Calculated properties

Crystal	Space group	Functional	Volume [Å3/atom]	measured
PbCdS2	Pmn21	PET-MAD-S 1.6 (machine-learned potential)	24.7	-
Al	Fm-3m	LDA	15.8	volume = 16.41 Å³/atom (diffraction)
LiNa2O6Rh3	C2/m, monoclinic	SevenNet-l3i5 (machine-learned potential)	10.9	-
FeS2Se2Ti2	C2/m, monoclinic	PBEsol	15.7	-